Computed values

Calculations on magnesium lanthanum titanium oxide (MgLa<sub>2</sub>TiO<sub>6</sub>) (P2<sub>1</sub>/c) (uniaxially strained by +1.6% along [100]) with DFT-LDA yield a theoretical minimum direct band gap of 3.223 eV.
Calculations on scandium tantalum bismuth nitride (Sc<sub>2</sub>TaBiN<sub>4</sub>) (P-6m2) (uniaxially strained by +1.5% along [1-100]) with DFT (PBE) yield a volume per atom of 12.5 Å³/atom.
With r2SCAN meta-GGA, we obtain for CdZnSSe (P3m1) (-1.6% uniaxial strain along [0001]) (remark: without LO-TO splitting) a top zone-centre optical mode of 286 cm-1.
With CHGNet 0.3.0 (machine-learned potential), we obtain for TaMn2 (P63/mmc) (-0.8% biaxial strain in the (0001) plane) a volume per atom of 13.1 Å³/atom. In the lab, unstrained TaMn2 (P63/mmc) shows a volume of 13.26 Å³/atom (diffraction).
Calculations on MoReS<sub>2</sub>Se<sub>2</sub> (P3m1) with DFT-LDA yield a lowest zone-centre optic mode frequency (negative when imaginary) of 32.96 cm-1.
Calculations on half-Heusler LiMgP (uniaxially strained by +0.5% along [110]) with GW (G0W0@PBE) yield a theoretical minimum direct band gap of 3.438 eV.
Calculations on MoSe<sub>2</sub>TaTe<sub>2</sub> (P-6m2) (under biaxial strain of +3.6% in the (0001) plane, other dimensions fixed) with rev-vdW-DF2 yield a DOS within ~0.2 eV of E<sub>F</sub> of 0.603 states/eV per atom and a direction-averaged in-plane stress σ<sub>ip</sub> (positive for tension) of 4.646 GPa.
With SevenNet-l3i5 (machine-learned potential), we obtain for Fe<sub>2</sub>CoNi intermetallic (Pmma) a K<sub>0</sub> of 220 GPa.